DFT results

compound	space group	theory	result	experiment
lithium metaniobate	Pnma, #62	r2SCAN shifted to the HSE06 gap	real part of the refractive index for E ∥ a at 589 nm 2.42; refractive index for 589 nm light polarised parallel to the b-axis 2.38; n (E ∥ c, λ = 589 nm) 2.37	LiNbO3 (R3c): refractive index 2.286 (at 632.8 nm, in the basal plane, 298 K), refractive index 2.13 (at 1550 nm, along c)
Bi3AgO6	P2/m, #10	r2SCAN shifted to the HSE06 gap	real part of the refractive index for E ∥ a at 589 nm 2.27; n(589 nm, E ⊥ ab) 2.69; refractive index for 589 nm light polarised parallel to the b-axis 2.93	-
C14H12F2MnO6	P2_1/c, #14	r2SCAN+rVV10 shifted to the HSE06 gap	refractive index (589 nm, 22° from c) 1.52; refractive index for 589 nm light polarised parallel to the b-axis 1.82; RI at 589 nm (vibration direction 28° from a) 1.90	-
IrNiSrO6	P312, #149	r2SCAN+U shifted to the HSE06 gap	n⊥c (λ = 589 nm) 3.37; n (E ∥ c, λ = 589 nm) 2.75	-
Mn2InO5	Pbam	r2SCAN+U shifted to the HSE06 gap	real part of the refractive index for E ∥ a at 589 nm 2.27; refractive index for 589 nm light polarised parallel to the b-axis 2.43; n (E ∥ c, λ = 589 nm) 2.45	-
SrNaKBr4	Imma, #74	r2SCAN+rVV10 shifted to the HSE06 gap	real part of the refractive index for E ∥ a at 589 nm 1.68; refractive index for 589 nm light polarised parallel to the b-axis 1.70; n (E ∥ c, λ = 589 nm) 1.70	-
NaGaSe2O6	Pnma, #62	r2SCAN shifted to the HSE06 gap	real part of the refractive index for E ∥ a at 589 nm 1.82; refractive index for 589 nm light polarised parallel to the b-axis 1.94; n (E ∥ c, λ = 589 nm) 1.89	-
Cr4Al2Se9	P-3c1, #165	r2SCAN shifted to the HSE06 gap	n⊥c (λ = 589 nm) 3.87; n (E ∥ c, λ = 589 nm) 4.18	-
niobium(IV) oxide	P2_1/c, #14	r2SCAN shifted to the HSE06 gap	refractive index (589 nm, 5° from c) 3.26; refractive index for 589 nm light polarised parallel to the b-axis 3.15; principal refractive index at 589 nm (axis close to the bc-plane normal) 3.65	-
Ti8NaO13	P1, #1	r2SCAN+U shifted to the HSE06 gap	RI at 589 nm (vibration direction 37° from a) 2.65; refractive index at 589 nm in a direction 52° from the b axis 2.69; refractive index at 589 nm for light polarized nearly perpendicular to the ab plane 3.48	-
α-SrSiO3	C2/c	r2SCAN shifted to the HSE06 gap	RI at 589 nm (vibration direction 3° from a) 1.61; refractive index for 589 nm light polarised parallel to the b-axis 1.61; refractive index at 589 nm for light polarized nearly perpendicular to the ab plane 1.64	refractive index 1.599 (at 589 nm, in the basal plane)
KAgCrCl6	C2	r2SCAN+U+rVV10 shifted to the HSE06 gap	refractive index (589 nm, 30° from c) 1.83; RI at 589 nm (vibration direction 33° from a) 2.17; refractive index for 589 nm light polarised parallel to the b-axis 2.82	-
HgPbLi2Br6	R3, #146	r2SCAN+rVV10 shifted to the HSE06 gap	n⊥c (λ = 589 nm) 2.25; n (E ∥ c, λ = 589 nm) 2.19	-
LaPTe	Pnma	r2SCAN+rVV10 shifted to the HSE06 gap	real part of the refractive index for E ∥ a at 589 nm 3.74; refractive index for 589 nm light polarised parallel to the b-axis 3.81; n (E ∥ c, λ = 589 nm) 3.50	-
Bi2Au2Na3K	Pm, #6	r2SCAN+rVV10 shifted to the HSE06 gap	refractive index for 589 nm light polarised parallel to the b-axis 2.87; RI at 589 nm (vibration direction 41° from a) 4.00; refractive index (589 nm, 28° from c) 3.64	-
TiMnS3	R-3, #148	r2SCAN shifted to the HSE06 gap	n⊥c (λ = 589 nm) 4.59; n (E ∥ c, λ = 589 nm) 4.37	-
GeAsP	P1	r2SCAN+rVV10 shifted to the HSE06 gap	refractive index (589 nm, 18° from c) 4.28; RI at 589 nm (vibration direction 44° from a) 4.64; refractive index at 589 nm in a direction 44° from the b axis 4.88	-
NaBBr3	P2_1/c, #14	r2SCAN+rVV10 shifted to the HSE06 gap	refractive index for 589 nm light polarised parallel to the b-axis 1.87; RI at 589 nm (vibration direction 51° from a) 1.87; refractive index (589 nm, 18° from c) 1.93	-
MnCoKCl6	P1, #1	r2SCAN+U+rVV10 shifted to the HSE06 gap	refractive index (589 nm, 41° from c) 1.75; refractive index (589 nm, 49° from c) 2.05; refractive index at 589 nm in a direction 28° from the b axis 2.56	-
CaMgS2O8	P-3m1, #164	r2SCAN shifted to the HSE06 gap	n⊥c (λ = 589 nm) 1.60; n (E ∥ c, λ = 589 nm) 1.61	-
ZnCuLaP2	P3m1, #156	r2SCAN shifted to the HSE06 gap	n⊥c (λ = 589 nm) 4.31; n (E ∥ c, λ = 589 nm) 3.92	-
Ir4Ge5	P-4c2, #116	r2SCAN shifted to the HSE06 gap	n⊥c (λ = 589 nm) 4.68; n (E ∥ c, λ = 589 nm) 5.19	-
Nb3O7Cl	Pnma, #62	r2SCAN shifted to the HSE06 gap	real part of the refractive index for E ∥ a at 589 nm 2.24; refractive index for 589 nm light polarised parallel to the b-axis 2.38; n (E ∥ c, λ = 589 nm) 2.25	-
CuLiP2O6	C2/c, #15	r2SCAN shifted to the HSE06 gap	refractive index at 589 nm for light polarized nearly perpendicular to the ab plane 1.63; refractive index for 589 nm light polarised parallel to the b-axis 1.66; RI at 589 nm (vibration direction 10° from a) 1.66	-